{"compound": "CdCrSe2", "space_group": "R3m, No. 160", "method": "PET-OMat-S (machine-learned potential)", "mean atomic volume [Å^3/atom]": 27.0}
{"compound": "ordered ZnTe0.75S0.25", "space_group": "Cm, No. 8", "method": "DFT-PBEsol", "mean atomic volume [Å^3/atom]": 25.6}
{"compound": "Ba2FeNbO6", "space_group": "P4/mmm", "system": "+2.4% uniaxial strain along [001]", "method": "DFT-r2SCAN", "remark": "not the ground state", "mean atomic volume [Å^3/atom]": 13.6}
{"compound": "NbMnCoAl", "space_group": "F-43m, No. 216", "method": "SevenNet-0 (machine-learned potential)", "mean atomic volume [Å^3/atom]": 13.4}
{"compound": "kosmochlor (NaCrSi2O6)", "observed": "volume 10.50 Å³/atom (297 K, diffraction)", "method": "PBE+U", "mean atomic volume [Å^3/atom]": 11.0}
{"compound": "In4As3Sb", "space_group": "Amm2", "system": "-1.5% biaxial strain in the (001) plane", "method": "DFT-PBEsol", "mean atomic volume [Å^3/atom]": 29.4}
{"compound": "ordered TiSi0.5Ge0.5", "space_group": "Pmmm, No. 47", "system": "at 5 GPa", "method": "DFT-r2SCAN", "mean atomic volume [Å^3/atom]": 14.6}
{"compound": "TiMoN2", "space_group": "P-6m2, No. 187", "system": "at 9 GPa", "method": "PET-OMat-S (machine-learned potential)", "mean atomic volume [Å^3/atom]": 9.7}
{"compound": "ordered Mg0.5Cd0.5S", "space_group": "P3m1, No. 156", "system": "at 8 GPa", "method": "WC", "mean atomic volume [Å^3/atom]": 21.4}
{"compound": "Ge (germanium)", "space_group": "R-3m, No. 166", "observed": "Ge (Fd-3m): volume 22.63 Å³/atom (diffraction)", "method": "r2SCAN+rVV10", "mean atomic volume [Å^3/atom]": 22.9}
{"compound": "LaHfNO2", "space_group": "Pmma, No. 51", "method": "DFT-PBEsol", "mean atomic volume [Å^3/atom]": 13.8}
{"compound": "LiNbS2", "space_group": "P3m1", "observed": "LiNbS2 (P63/mmc): volume 15.49 Å³/atom (diffraction)", "method": "DFT-PBEsol", "mean atomic volume [Å^3/atom]": 15.8}
{"compound": "LiGaO2 (lithium gallate)", "space_group": "P4_12_12, No. 92", "observed": "LiGaO2 (Pna21): volume 10.75 Å³/atom (diffraction)", "method": "MACE-MPA-0 (machine-learned potential)", "mean atomic volume [Å^3/atom]": 11.7}
{"compound": "Ba2ZrNbO6", "space_group": "Fm-3m, No. 225", "method": "MACE-MPA-0 (machine-learned potential)", "mean atomic volume [Å^3/atom]": 14.9}
{"compound": "Cd6PAs3", "space_group": "R-3m", "method": "PBE+D3(BJ)", "mean atomic volume [Å^3/atom]": 25.3}
{"compound": "Cu4OS", "space_group": "P-43m", "method": "MACE-MPA-0 (machine-learned potential)", "mean atomic volume [Å^3/atom]": 16.5}
{"compound": "PdNiGeSi", "space_group": "Pm", "method": "PET-OMat-S (machine-learned potential)", "mean atomic volume [Å^3/atom]": 14.4}
{"compound": "moncheite (platinum ditelluride)", "system": "+2% biaxial strain in the (10-10) plane", "observed": "unstrained PtTe2 (P-3m1): volume 24.43 Å³/atom (diffraction)", "method": "rev-vdW-DF2", "mean atomic volume [Å^3/atom]": 26.7}
{"compound": "HfWVC3", "space_group": "P-3m1, No. 164", "system": "at 10 GPa", "method": "DFT-PBE", "mean atomic volume [Å^3/atom]": 10.3}
{"compound": "Ti2VS4Se2", "space_group": "P3m1, No. 156", "method": "PBE+D3(BJ)", "mean atomic volume [Å^3/atom]": 18.3}
{"compound": "TaNbN2", "space_group": "Pmm2", "system": "+3% biaxial strain in the (001) plane", "method": "DFT-PBEsol", "mean atomic volume [Å^3/atom]": 11.1}
{"compound": "Ba2NaRuO6", "space_group": "Fm-3m, No. 225", "method": "DFT-PBEsol", "mean atomic volume [Å^3/atom]": 13.7}
{"compound": "Pt3Au", "space_group": "Pm-3m, No. 221", "method": "DFT-PBEsol", "mean atomic volume [Å^3/atom]": 15.4}
{"compound": "RhTi5Al6", "space_group": "P4/mmm, No. 123", "method": "DFT-r2SCAN", "mean atomic volume [Å^3/atom]": 15.7}